{"formula": "HfTi3Si8", "sg": "Imm2", "xc": "MACE-MPA-0 (machine-learned potential)", "lowest q = 0 optical phonon frequency ν_opt (minus sign if imaginary) [1/cm]": 133.5}
{"formula": "AlBN2", "sg": "Amm2", "xc": "rVV10", "volume [A^3/atom]": 11.5}
{"formula": "BaSrZr2O6", "sg": "Pmm2", "case": "+0.75% biaxial strain in the (001) plane", "xc": "MACE-MPA-0 (machine-learned potential)", "strain energy [meV/atom]": 1.614, "avg. in-plane stress (+ = tension) [GPa]": 2.259}
{"formula": "Bi2RuVO6", "sg": "P4/mmm", "case": "under an applied pressure of 12 GPa", "xc": "DFT (r2SCAN)", "remark": "doubtful", "DOS within ~0.2 eV of E_F [states/eV per atom]": 0.484, "spin polarization around the Fermi energy [%]": 82.52, "max. atomic spin moment m_s [Bohr magnetons]": 1.091}
{"formula": "ZrCl3", "sg": "P63/mcm", "case": "-0.75% uniaxial strain along [1-100]", "xc": "DFT (LDA)", "strain energy [meV/atom]": 0.103, "applied uniaxial stress (σ > 0 for tension) [GPa]": -0.235}
{"formula": "Fe4STe3", "sg": "Pmm2", "xc": "BLYP", "remark": "doubtful: it relaxed to a cell whose proportions differ from the given one's by over 8%", "net magnetization [μ_B/atom]": 1.32}
{"formula": "AsSbSTe2", "case": "2D sheet", "xc": "r2SCAN+D3(BJ)", "remark": "doubtful: the k-points may have missed a band edge, or a crossing of bands", "electron affinity [eV]": 4.77}
{"formula": "Si5Ge3", "sg": "P-43m", "case": "-1% biaxial strain in the (110) plane", "xc": "DFT-PBEsol", "crystallographic density D_x [g cm⁻³]": 3.607, "mean distance to the closest neighbouring atom [Å]": 2.361, "min. Ge–1NN distance [Å]": 2.378, "first-shell Ge bond distance (max.) [Å]": 2.389, "lattice strain Δd/d_0 of the (110) planes [%]": 0.523}
{"formula": "Sr2ZrRuO6", "sg": "C2/m", "case": "+3% uniaxial strain along [100]", "xc": "DFT-PBEsol", "net magnetization [μ_B/atom]": 0.20}
{"formula": "PdCo3", "sg": "Pmmm", "xc": "DFT-PBE", "net magnetization [μ_B/atom]": 1.37}
{"formula": "LaAuCdCu", "sg": "F-43m", "case": "under an applied pressure of 4 GPa", "xc": "vdW-DF-cx", "computed bandgap energy [eV]": 0.00}
{"formula": "Hg5STe4", "sg": "R3m", "xc": "DFT-PBE", "volume [A^3/atom]": 34.8}
{"formula": "SiGe", "sg": "P3m1", "case": "(10-10) biaxial strain, ε = +1%", "xc": "DFT-PBEsol", "remark": "without LO-TO splitting", "maximum zone-center phonon frequency (no LO-TO splitting) [1/cm]": 471, "expt.": "Si0.5Ge0.5 (diamond-type random alloy, Fd-3m): highest zone-centre phonon 490 cm⁻¹ (film, 300 K, Raman scattering)"}
{"formula": "Hg5S3SeTe", "sg": "R3m", "case": "-4.5% biaxial strain in the (0001) plane", "xc": "CHGNet 0.3.0 (machine-learned potential)", "strain energy [meV/atom]": 15.38, "avg. in-plane stress (+ = tension) [GPa]": -1.689}
{"formula": "TiSi2O6", "sg": "C222", "case": "at 2 GPa", "xc": "rigid-ion Morse (force field)", "volume [A^3/atom]": 15.3}
{"formula": "HfO2", "sg": "Pca2_1", "xc": "DFT-PBEsol", "relative total energy (P42/nmc phase taken as zero) [meV/atom]": -25.02}
{"formula": "Ta2NbPS10", "sg": "Pmm2", "case": "under an applied pressure of 0.5 GPa", "xc": "DFT (LDA)", "remark": "doubtful: the cell's symmetry or starting geometry may have kept it from a lower structure", "DOS within ~0.4 eV of E_F [states/eV per atom]": 0.424}
{"formula": "Mn2PtNi", "sg": "Pmmm", "case": "(001) biaxial strain, ε = +1.5%", "xc": "RPBE", "remark": "doubtful", "lowest q = 0 optical phonon frequency ν_opt (minus sign if imaginary) [1/cm]": 104.8}
{"formula": "AlAg", "sg": "C2/m", "case": "on the lattice of AlCu", "xc": "DFT-PBEsol", "mean distance to the closest neighbouring atom [Å]": 2.412, "average distance from the Ag site to the atoms in its nearest-neighbour shell [Å]": 2.577}
{"formula": "ZrB12", "sg": "Fm-3m", "xc": "DFT-PBEsol", "unit-cell edge length a [Å]": 7.364, "crystallographic density D_x [g cm⁻³]": 3.675, "mean distance to the closest neighbouring atom [Å]": 1.758, "expt.": "a = 7.408 Å (cubic), density 3.611 g/cm³ (UB12 type, powder, X-ray density)"}
{"formula": "cubic SrTiO3", "sg": "Pm-3m", "case": "+2% uniaxial strain along [001], other dimensions held", "xc": "DFT-PBE", "mean distance to the closest neighbouring atom [Å]": 2.142, "min. Ti–1NN distance [Å]": 1.971, "first-shell Ti bond distance (max.) [Å]": 2.011}
{"formula": "RbNaO8I2", "sg": "R-3m", "xc": "PBE0@PBE", "computed lowest direct band-gap energy E_dir [eV]": 5.153}
{"formula": "rhombohedral Bi2Se3", "sg": "R-3m", "xc": "GFN1-xTB (tight binding)", "volume [A^3/atom]": 25.7, "expt.": "volume 28.38 Å³/atom (diffraction)"}
{"formula": "Zr3CN", "sg": "R-3", "case": "-2% biaxial strain in the (0001) plane", "xc": "DFT-PBEsol", "unit-cell edge length a [Å]": 5.538, "cell parameter along the c axis [Å]": 16.02, "crystallographic density D_x [g cm⁻³]": 7.015, "mean distance to the closest neighbouring atom [Å]": 2.250, "min. C–1NN distance [Å]": 2.257, "first-shell C bond distance (max.) [Å]": 2.295}